Calculated properties

- HfZrGe2O8 [I-4m2]: WC theoretical energy gap 4.22 eV
- Sc$_{3}$AlN$_{4}$ [Pm-3m]: DFT (PBE) theoretical energy gap 0.44 eV
- Nb$_{2}$S$_{5}$ [P2/m]: hybrid DFT (HSE06) theoretical energy gap 0.00 eV
- MgZnO$_{2}$ [Pmn2$_{1}$], -0.5% biaxial strain in the (001) plane: DFT (PBE) theoretical energy gap 1.81 eV; vs experiment: Mg0.5Zn0.5O (alloy): band gap 4.5 eV (film, metastable solid solution)
- Cs$_{4}$WTeO$_{6}$ [P3]: HSE06@PBE theoretical energy gap 3.31 eV
- Gd$_{2}$SeP [R-3m]: DFT (PBE) theoretical energy gap 0.00 eV
- ScSbTe$_{3}$ [P3m1]: hybrid DFT (HSE06) theoretical energy gap 1.24 eV
- Mo2SSeTe2 [P-6m2], P-6m2 order with 14% unlike pairs: rev-vdW-DF2 theoretical energy gap 0.00 eV
- PbNi$_{2}$O$_{3}$ [Cmmm], at 4 GPa: DFT (PBEsol) theoretical energy gap 0.00 eV
- PbGe$_{3}$Se$_{4}$ [Cm]: WC theoretical energy gap 0.15 eV
- HfSe$_{2}$ (hafnium diselenide) [P4$_{2}$/nmc], at 2 GPa: hybrid DFT (HSE06) theoretical energy gap 0.81 eV; vs experiment: HfSe2 (P-3m1) at ambient pressure: band gap 1.13 eV
- Th$_{2}$N$_{2}$BrCl [P2$_{1}$/m], -3% biaxial strain in the (001) plane: DFT (LDA) theoretical energy gap 2.26 eV
- ScYAlN3 [P3m1]: PBE0 theoretical energy gap 2.09 eV
- Rb4NCl [C2/m]: DFT (PBEsol) theoretical energy gap 0.00 eV
- VWO$_{5}$ [I4mm], on the lattice of ZrWO5: DFT (LDA) theoretical energy gap 0.00 eV
- Y3Ni13B2 [P6/mmm], at 1.5 GPa: DFT (r2SCAN) theoretical energy gap 0.00 eV
- PbSi$_{5}$C$_{3}$Ge$_{3}$ [P3m1], at 4 GPa: DFT (LDA) theoretical energy gap 0.00 eV
- ZrWTe$_{8}$ [P422]: DFT (LDA) theoretical energy gap 0.00 eV
- Mo$_{3}$Co$_{3}$SnGeSi$_{2}$ [Pm]: DFT (LDA) theoretical energy gap 0.00 eV
- Hf$_{3}$Se$_{4}$Te$_{2}$ [C2/m], at 1.5 GPa: optB88-vdW (remark: doubtful: the gap is so narrow that the bands may be crossed or inverted) theoretical energy gap 0.14 eV
- CdZnSSe [P3m1]: DFT (LDA) theoretical energy gap 0.79 eV; vs experiment: Cd0.5Zn0.5S0.5Se0.5 (wurtzite, P63mc): band gap 2.43 eV (film, 300 K, optical transmission)
- LiLaSb2O7 [I-4m2], -1.5% biaxial strain in the (001) plane: vdW-DF-cx theoretical energy gap 0.23 eV
- parkerite-type Pd$_{3}$Bi$_{2}$Se$_{2}$: AM05 theoretical energy gap 0.00 eV; vs experiment: band gap 0 eV (a metal, no gap)
- MgZnSe$_{2}$ [P6$_{3}$mc], +2.4% biaxial strain in the (0001) plane: HSE06@PBE theoretical energy gap 2.19 eV